Simulation summary

crystal & space group & case & functional & remark & result & experiment \\
\hline
monoclinic Cs2Na3LiF6 & C2 & - & DFT (PBEsol) & - & ΔHf -2.70 eV per atom & - \\
rock-salt magnesium selenide & Fm-3m & - & DFT (r2SCAN) & - & theoretical density 4.186 g/cm³; mean distance to the closest neighbouring atom 2.736 angstrom; cell parameter a 5.472 angstrom; smallest separation between any magnesium atom and another atom 2.736 angstrom & density 4.2 g/cm³ (rock salt), a = 5.46 Å (rock salt, 300 K, X-ray diffraction) \\
orthorhombic RuPtO4 & Cmmm & +2.4% biaxial strain in (001), no Poisson relaxation & hybrid DFT (HSE06) & doubtful: the run may have ended in a false, metastable or unconverged electronic or spin state; without LO-TO splitting & top zone-centre optical mode 705 cm^-1 & - \\
tetragonal In5AlP6 & P-4m2 & - & DFT (LDA) & - & me* 0.07 m_0 & - \\
gamma-gallium selenide & - & +1% strain applied along the [1-100] axis & r2SCAN+D3(BJ) & - & lowest ω_opt(Γ) (< 0 if imaginary) 59.19 cm^-1 & - \\
cubic W3Cr & Pm-3n & - & DFT (r2SCAN) & doubtful & density of electronic states g(E) within roughly 0.2 eV on either side of the Fermi level 0.371 states/eV per atom & - \\
wolframite-type scandium tantalate & P2/c & - & DFT (r2SCAN) & - & mean distance between the scandium site and the 8 closest atoms 2.391 angstrom & - \\
tetragonal Ba2CuAuO4 & P4/mmm & (100) in-plane biaxial strain of -2% & DFT (r2SCAN) & - & magnetic moment 0.06 μ_B/atom & - \\
rhombohedral Sn4Se3Te & R-3m & (0001) in-plane biaxial strain of +0.75% & DFT (PBEsol) & - & lowest ω_opt(Γ) (< 0 if imaginary) 20.74 cm^-1 & - \\
orthorhombic HfGa5 & Cmmm & with the lattice vectors of HfAl5 & PET-MAD-S 1.6 (machine-learned potential) & without LO-TO splitting & top zone-centre optical mode 195 cm^-1 & - \\
monoclinic Ga6AsP2Sb3 & C2/m & - & hybrid DFT (HSE06) & - & atomic volume 20.5 Å3/atom & - \\
MnTe & Cmc21 & - & hybrid DFT (HSE06) & - & calculated bandgap 2.91 eV & MnTe (P63/mmc): band gap 1.3 eV (approximate) \\
tetragonal Hf3NbRu2Zn2 & I4mm & - & DFT (LDA) & doubtful: it includes the strain energy of another functional's geometry & alloy formation enthalpy from the P4/mmm parent compounds Hf2RuZn and Nb2RuZn 21.78 meV per atom & - \\
RbCa2O6At & R-3 & - & HISS+SOC & - & calculated Eg^dir 4.330 eV & - \\
tetragonal CdGa2GeAs4 & I-42m & - & DFT (LDA) & - & lowest ω_opt(Γ) (< 0 if imaginary) 59.23 cm^-1 & - \\
MnAu5 & P-62m & - & LDA (VWN) & - & density of electronic states g(E) within roughly 0.2 eV on either side of the Fermi level 0.453 states/eV per atom; spin polarisation near the Fermi level -31.72 %; maximum local spin moment 4.031 μB & - \\
trigonal TaNb5S6 & P-31m & (0001) in-plane biaxial strain of +2% & DFT (r2SCAN) & doubtful & strain energy 10.71 meV per atom & - \\
Be4Se3O & P-43m & - & DFT (PBEsol) & - & static relative permittivity 9.8 & - \\
tetragonal LaAu2ZnGa & I-4m2 & - & optB86b-vdW & - & ΔHf -0.62 eV per atom & - \\
tetragonal YScAl2N4 & P4/mmm & - & DFT (r2SCAN) & - & lowest ω_opt(Γ) (< 0 if imaginary) -248.4 cm^-1 & - \\
tetragonal LiNaSO4 & I-4 & - & DFT (PBEsol) & - & static relative permittivity 4.6 & - \\
tetragonal TiMo5Si4 & P4/mmm & - & hybrid DFT (HSE06) & - & calculated bandgap 0.00 eV & - \\
LaPt2Al2 & I4/mmm & - & DFT (r2SCAN) & - & theoretical density 9.828 g/cm³; mean distance to the closest neighbouring atom 2.678 angstrom; cell parameter a 4.188 angstrom; lattice parameter c 11.24 angstrom; mean distance between the aluminum site and the 4 closest atoms 2.529 angstrom & - \\
zinc-blende SiGe & - & +0.75% strain applied along the [110] axis & DFT (r2SCAN) & - & theoretical density 3.908 g/cm³; mean distance to the closest neighbouring atom 2.401 angstrom; d_min(Si–first shell) 2.401 angstrom; maximum first-shell bond length around silicon 2.407 angstrom; mean transverse normal strain -0.139 % & - \\
tetragonal strontium titanate & - & - & WC & - & atomic volume 11.9 Å3/atom & volume 11.84 Å³/atom (diffraction) \\
orthorhombic W2MoSi & Ama2 & - & DFT (PBEsol) & doubtful & density of electronic states g(E) within roughly 0.2 eV on either side of the Fermi level 0.445 states/eV per atom & - \\
tetragonal SrBrCl & P4/mmm & superlattice with a 2 + 2 repeat & DFT (PBEsol) & - & lattice thermal conductivity at 300 K, averaged over x, y and z 1.454 W/m-K; lattice thermal conductivity κ⊥ (normal to c) at 300 K 1.559 W/m-K; κL along the c axis at 300 K 1.244 W/m-K; direction-averaged lattice contribution to the thermal conductivity at 300 K with every element isotopically pure 1.457 W/m-K & - \\
orthorhombic Ta7Al & Cmmm & - & DFT (PBEsol) & - & arithmetic mean of the Voigt and Reuss shear moduli 59.18 GPa; modulus of elasticity (Hill average) 161.1 GPa; ν (Hill average) 0.361; longitudinal wave speed cL in a polycrystal 4.194 km/s; vt (polycrystal) 1.956 km/s; elastic Debye temperature θD 253.2 K & - \\
tetragonal MnFe2ZnN & P4/mmm & (110) in-plane biaxial strain of -1% & DFT (r2SCAN) & without LO-TO splitting & top zone-centre optical mode 727 cm^-1 & - \\
hexagonal Sc2SbS & P-6m2 & - & optPBE-vdW & - & atomic volume 22.3 Å3/atom & - \\
C54-titanium disilicide & - & +2.4% strain applied along the [100] axis & DFT (r2SCAN) & - & maximum first-shell bond length around silicon 2.832 angstrom; mean transverse normal strain -0.288 % & - \\
trigonal AuIn2SnBi & P3m1 & - & hybrid DFT (HSE06) & - & calculated bandgap 0.00 eV & - \\